Simulation summary

Ca3Cu4Ge4 (calcium copper germanide) (#71) by r2SCAN+rVV10 => volume 17.8 Å³ per atom
Cd24Be7SnSe32 (cadmium beryllium tin selenide) (#215) by r2SCAN+rVV10 => volume 25.7 Å³ per atom
As1 La3 S3 (#198) by r²SCAN => volume 24.9 Å³ per atom
ZrPtGe (Pnma) by r²SCAN => volume 17.1 Å³ per atom [measured: volume = 16.91 Å³/atom (295 K, diffraction)]